BEEF-vdW predicts that FeGa2Al6 (P-62m) (spins parallel) has a V/N of 15.8 A^3/atom.
PBEsol gives Cr3VAl4 (P4/mmm) a net magnetic moment μ of 1.04 μ_B/atom.
HISS+SOC predicts that KZn2I5 (C2) has an electron effective mass of 0.36 m0.
r2SCAN gives LaFeO3 (Pnma) a D(E) averaged from about 0.4 eV below to about 0.4 eV above EF of 0.340 states/eV per atom, a spin polarisation near the Fermi level of -40.79 % and a largest on-site spin moment of 3.638 μB. As measured, it has an ordered moment of 4.6 μB (for Fe).
r2SCAN predicts that GaAl3AsSb3 (P3m1) (+2% biaxial strain in the (10-10) plane, other dimensions held) has an E_strain of 9.458 meV atom⁻¹ and a mean in-plane stress (negative in compression) of 2.613 GPa.
PBEsol gives CrMo3C2N2 (P3m1) a B0 of 372 GPa.
PET-MAD-S 1.6 (machine-learned potential) gives KAg2PCl6 (R3) an arithmetic mean of the Voigt and Reuss shear moduli of 1.75 GPa, a Hill-averaged Young's modulus of 4.92 GPa, an elastic tensor component C11 of 13.00 GPa, an elastic tensor component C12 of 7.98 GPa, an elastic tensor component C13 of 7.02 GPa and an elastic tensor component C33 of 9.07 GPa.
r2SCAN gives BiFeO3 (R-3c) a largest on-site spin moment of 4.148 μB and an optical transition energy (median) of 4.637 eV. Experimentally, BiFeO3 (R3c) has an ordered moment of 3.75 μB (for Fe).
HSE06 gives CuAuAl2S4 (I-4) (at 2 GPa) a calculated electronic band gap of 2.66 eV.
r2SCAN gives Sr3Ge2O7 (I4/mmm) a V/N of 12.2 A^3/atom.
r2SCAN predicts that Ta2V3Rh (R-3m) has a D(E) averaged from about 0.2 eV below to about 0.2 eV above EF of 1.043 states/eV per atom, an arithmetic mean of the Voigt and Reuss shear moduli of 86.65 GPa, a Hill-averaged Young's modulus of 231.0 GPa, an elastic tensor component C11 of 335.6 GPa, an elastic tensor component C12 of 167.8 GPa and an elastic tensor component C13 of 169.5 GPa.
r2SCAN predicts that Pb2BiTaO6 (Pmm2) has a theoretical density of 8.843 g/cm^3, an average nearest-neighbour interatomic distance of 2.087 Å, a lattice parameter a of 3.921 Å, a b lattice parameter of 7.962 Å, a lattice parameter c of 5.415 Å and a Bi-site bond length averaged over the 6 nearest neighbours of 2.430 Å.
r2SCAN predicts that PtCuPTe2 (Cmc21) (+2% biaxial strain in the (100) plane) has a lattice parameter a of 3.918 Å, a b lattice parameter of 17.68 Å, a lattice parameter c of 6.377 Å, a theoretical density of 8.190 g/cm^3, an average nearest-neighbour interatomic distance of 2.498 Å and a shortest Te–neighbor distance in the first coordination shell of 2.513 Å.
r2SCAN predicts that Mo2C (Pbcn) (+0.5% biaxial strain in the (100) plane) has a lattice parameter a of 4.697 Å, a b lattice parameter of 6.089 Å, a lattice parameter c of 5.236 Å, a theoretical density of 9.044 g/cm^3, an average nearest-neighbour interatomic distance of 2.096 Å and a shortest C–neighbor distance in the first coordination shell of 2.096 Å. In experiments on Mo2C (Pbcn), a = 4.737, b = 6.032, c = 5.202 Å (powder XRD, on the paper's own axes). In experiments on unstrained Mo2C (orthorhombic, Pbcn), the density is 9.18 g/cm³ (298 K).
PBEsol predicts that MnFe (P-6m2) (P-6m2 order with 64% unlike pairs) (remark: doubtful) has a ΔHf of 0.05 eV per atom.
TM gives Pd6PTe2 (I4mm) a calculated electronic band gap of 0.00 eV.
PBEsol predicts that Zr2TiCo2Si3 (Cmc21) (+1% biaxial strain in the (001) plane) has a V/N of 14.7 A^3/atom.
SevenNet-l3i5 (machine-learned potential) predicts that WCo2Al (Fm-3m) (remark: without LO-TO splitting) has a highest phonon wavenumber at q = 0 (without LO–TO splitting) of 169 cm⁻¹.
PBEsol gives Pb4SSe2Te (P4mm) a lattice parameter a of 4.349 Å, a lattice parameter c of 12.37 Å, a theoretical density of 8.132 g/cm^3 and an average nearest-neighbour interatomic distance of 2.949 Å.
MS-B86bl gives η-Cu2In (remark: doubtful: it includes the strain energy of another functional's geometry) a ΔHf of 0.06 eV per atom. When it is measured, the formation enthalpy is -24 kJ/mol (η).
PBEsol predicts that Ti4Mo3 (C2/m) (+3% biaxial strain in the (100) plane) has an E_strain of 16.44 meV atom⁻¹ and a mean in-plane stress (negative in compression) of 5.658 GPa.
PET-OMat-S (machine-learned potential) gives CoPdNi4 (C2/m) (-1.5% uniaxial strain along [100]) a V/N of 11.6 A^3/atom.
SevenNet-l3i5 (machine-learned potential) predicts that Ba2TcS4 (I4/mmm) (remark: without LO-TO splitting) has a highest phonon wavenumber at q = 0 (without LO–TO splitting) of 326 cm⁻¹.
rVV10 predicts that C10H16N4O4 (P21/c) has a calculated electronic band gap of 2.97 eV.
LDA gives Ag3CuSe2 (R32) a D(E) averaged from about 0.2 eV below to about 0.2 eV above EF of 0.048 states/eV per atom.
HSE06+D3 gives AuAsS (Pca21) a lattice parameter a of 8.032 Å, a b lattice parameter of 5.801 Å, a lattice parameter c of 5.642 Å, a theoretical density of 7.680 g/cm^3, an average nearest-neighbour interatomic distance of 2.308 Å and a shortest As–neighbor distance in the first coordination shell of 2.254 Å.
r2SCAN+D3(BJ) predicts that Hf2ZrSn2Se10 (P-3m1) (-1% biaxial strain in the (0001) plane) has a V/N of 25.3 A^3/atom.
HSE06+D3(BJ) predicts that C6H8N2O2 (P21/c) (at 4.5 GPa) has a lowest zone-center optical phonon frequency (negative if imaginary) of 71.54 cm⁻¹.
PBEsol predicts that WCo3 (R-3m) has a ΔHf of -0.13 eV per atom.
HSE06 predicts that VCrPt6 (P-6m2) has a net magnetic moment μ of 0.48 μ_B/atom.
rVV10 gives C3H5F5NNb (Pna21) (remark: without LO-TO splitting) a highest phonon wavenumber at q = 0 (without LO–TO splitting) of 3081 cm⁻¹.
TASK predicts that BeMg3SeTe3 (Amm2) has a calculated electronic band gap of 3.73 eV.